DFT results

* GaV₄CdC₂ (P6̄m2, no. 187): HSE06 hybrid DFT formation energy per atom -0.52 eV atom⁻¹
* GaCa₂Ge (Amm2, no. 38): r2SCAN meta-GGA formation energy per atom -0.70 eV atom⁻¹
* Au₅ZrP (P4/mmm, no. 123): DFT (PBEsol) formation energy per atom -0.13 eV atom⁻¹
* Fe6Co3Si2Ge (C2/m): DFT (PBEsol) (remark: doubtful: it relaxed to a cell whose proportions differ from the given one's by over 8%) formation energy per atom -0.26 eV atom⁻¹
* Cd₄Mg₂TeSSe₄ (C2/m, no. 12): r2SCAN+D3(BJ) (remark: doubtful: it includes the strain energy of another functional's geometry) formation energy per atom -0.87 eV atom⁻¹
* TeBiI (P3m1, no. 156): rVV10 formation energy per atom -0.53 eV atom⁻¹; vs measured: formation enthalpy -82.58 kJ/mol, or -0.2853 eV/atom (298 K, EMF data of Aliev and Babanly 2008)
* Zr₄Sn₃HfN₂ (Fmmm, no. 69): r2SCAN+SOC formation energy per atom -0.43 eV atom⁻¹
* ZnTl2SnP4 (I-42m): SOGGA11 formation energy per atom 0.02 eV atom⁻¹